Task: estimate the evGW0 from r²SCAN result for hexagonal indium aluminum oxide (InAlO$_3$) in P6$_3$/mmc, hexagonal.
Answer: E$_g$^dir (evGW₀) 5.48 eV

Q: What does evGW0 from r²SCAN give for monoclinic wolframite ScNbO$_4$?
A: The E$_g$^dir (evGW₀) is 5.83 eV.
As measured, ScNbO4 (P2/c) has an optical gap of 4.8 eV (from a fit with excitons, not a Tauc plot, at room temperature, by diffuse reflectance, on a powder).